DFT results

With GW (G₀W₀@HSE06), we obtain for ordered AgIn0.5Ga0.5Te2 [I-4, tetragonal] (at 8 gigapascals) a theoretical band gap of 1.79 eV. Measurements on AgIn0.5Ga0.5Te2 (alloy, I-42d) find a band gap of 1.16 eV (film, 295 K, optical absorption edge). With r2SCAN, we obtain for ordered In0.4Ga0.2Al0.4Sb [R3m, rhombohedral] a lowest optical phonon at the zone centre (negative if imaginary) of 29.57 cm⁻¹. With r2SCAN, we obtain for La2YTi intermetallic [Pmmm, orthorhombic] (in the La2YSc lattice) a mean distance to the nearest neighbour of 3.440 Å and a mean distance from the Ti site to its 12 nearest neighbours of 3.535 Å. With HSE06, we obtain for W6ZnSi (tungsten zinc silicide) [Pm-3, cubic] a density of states within about 0.2 eV of the Fermi level of 0.314 states/eV per atom. Calculations on MgGeO3 [R32, rhombohedral] with HSEsol yield a theoretical band gap of 4.86 eV. Experimentally, MgGeO3 (Pbca) has an optical gap of 5.68 eV (polycrystal, 295 K, diffuse reflectance). With HSE06+D3, we obtain for Sr2TeI2 [P-3m1, trigonal] (+2% (0001) biaxial strain, out-of-plane dimension fixed) a theoretical band gap of 3.68 eV. Calculations on Zn2Si [Fm-3m] with LDA yield an energy of formation of 0.20 eV per atom. With PBEsol, we obtain for BaPb2Br5Cl [Cm, monoclinic] a mean electron mass of 0.73 electron masses. Calculations on LaAg2GaS4 (lanthanum silver gallium sulfide) [I-4, tetragonal] with r2SCAN yield a hole mass (harmonic mean over directions) of 1.703 m_e. Calculations on Mn3V2O8 (manganese vanadium oxide) [P-1, triclinic] (in the Zn3V2O8 lattice) with r2SCAN+rVV10 yield a net moment of 1.15 μB per atom. With r2SCAN, we obtain for CaMg5Se6 (calcium magnesium selenide) [C2/m, monoclinic] (remark: without LO-TO splitting) a top optical phonon of 318 cm⁻¹. Calculations on KNa2P [Fm-3m] with PBEsol yield an elastic constant C44 of 16.81 GPa, a Poisson's ratio (Hill average) of 0.252, a longitudinal speed of sound in a polycrystal of 4.632 km/s, a transverse speed of sound in a polycrystal of 2.669 km/s and an elastic Debye temperature of 310.1 K. With PET-MAD-S 1.6 (machine-learned potential), we obtain for ordered AlP0.25As0.75 [Pmm2, orthorhombic] a lowest optical phonon at the zone centre (negative if imaginary) of 89.41 cm⁻¹, a mean lattice thermal conductivity at 300 K of 55.46 W/(m K) and a mean lattice thermal conductivity at 300 K with a single isotope of each element of 55.46 W/(m K). Calculations on SrSe (strontium selenide) [P6_3/mmc, hexagonal] with r2SCAN yield a volume of 31.3 Å³ per atom. In the lab, SrSe (Fm-3m) shows a volume of 30.23 Å³/atom (diffraction). With PET-MAD-S 1.6 (machine-learned potential), we obtain for Y3Au2Ag intermetallic [P4/mmm, tetragonal] a lowest optical phonon at the zone centre (negative if imaginary) of 45.51 cm⁻¹. With HSE06, we obtain for Ag4Al [Cmmm] an energy of formation of 0.06 eV per atom. Calculations on Pb2Ti3O8 [C2/m] with r2SCAN yield an energy of formation of -2.71 eV per atom. Calculations on Ge7C [Amm2, orthorhombic] ((001)-plane biaxial strain: +1.6%) with PBEsol+D3(BJ) yield a density of states within about 0.2 eV of the Fermi level of 0.144 states/eV per atom, an energy relative to the unstrained cell of 3.825 meV/atom and a mean in-plane stress, positive in tension of 1.960 GPa. Calculations on LiYTe2 (lithium yttrium telluride) [P4/mmm, tetragonal] with vdW-DF3-opt1 yield a volume of 27.9 Å³ per atom. With Stillinger-Weber (force field), we obtain for ordered CdS0.8Te0.2 [P3m1, trigonal] a shear modulus (Hill average) of 34.71 GPa, a Young's modulus (Hill average) of 86.79 GPa, an elastic constant C11 of 106.2 GPa, an elastic constant C12 of 35.96 GPa, an elastic constant C13 of 31.73 GPa and an elastic constant C33 of 110.3 GPa. Calculations on MoSi2-type Ti2Pd [I4/mmm, tetragonal] ((100)-plane biaxial strain: -4.5%) with HSE06 yield a lowest optical phonon at the zone centre (negative if imaginary) of 160.1 cm⁻¹. Calculations on ordered Cd0.25Zn0.75S0.625Se0.375 [P3m1, trigonal] with r2SCAN yield a lattice constant a of 3.950 Å, a lattice constant c of 26.16 Å, a density of 4.763 g/cm³ and a mean distance to the nearest neighbour of 2.390 Å. Calculations on Ag2SnF6 (silver tin fluoride) [P-31m, trigonal] with DD-r2SCANH yield a theoretical band gap of 5.55 eV. With SCAN, we obtain for Sc3TiIr4 intermetallic [P4/mmm, tetragonal] (remark: doubtful: it includes the strain energy of another functional's geometry) an energy of formation of -1.18 eV per atom. Calculations on ordered Cs0.5K0.5BeBr3 [Cm, monoclinic] ((100)-plane biaxial strain: -1.5%) with MN12-SX yield a theoretical smallest direct gap of 4.972 eV. With PBEsol, we obtain for Lu2AlSn3O6 [C2/m] a bulk modulus of 124 GPa. With r2SCAN, we obtain for ordered ZnSe0.25Te0.75 [R-3m, rhombohedral] a density of states within about 0.2 eV of the Fermi level of 0.385 states/eV per atom. With optB88-vdW, we obtain for RbAg2CuS2 (rubidium silver copper sulfide) [I4/mmm, tetragonal] (in the RbNa2CuS2 lattice) (remark: without LO-TO splitting) a top optical phonon of 357 cm⁻¹. With r2SCAN, we obtain for zinc-blende ZnTe a lattice constant a of 6.114 Å, a density of 5.609 g/cm³, a mean distance to the nearest neighbour of 2.647 Å and a mean distance from Te to its 4 nearest neighbours of 2.647 Å. In experiments on ZnTe (F-43m), a = 6.09 Å (zincblende, 300 K) and the density is 5.7 g/cm³ (300 K). With PBEsol, we obtain for SrFeCoSi2 (strontium iron cobalt silicide) [I-4m2, tetragonal] a density of states within about 0.2 eV of the Fermi level of 0.612 states/eV per atom, a shear modulus (Hill average) of 70.01 GPa, a Young's modulus (Hill average) of 165.4 GPa, an elastic constant C11 of 216.7 GPa, an elastic constant C12 of 66.17 GPa and an elastic constant C13 of 48.17 GPa. Calculations on Y2HfInN [P4/mmm] with r2SCAN yield a resistivity times mean free path, ρλ (along c) of 17.21 10⁻¹⁶ Ω m². Calculations on Pb2CdSn3Se6 [C2/m] (on the lattice of Pb2CdSn3S6) with PBEsol yield a lowest optical phonon at the zone centre (negative if imaginary) of 33.15 cm⁻¹.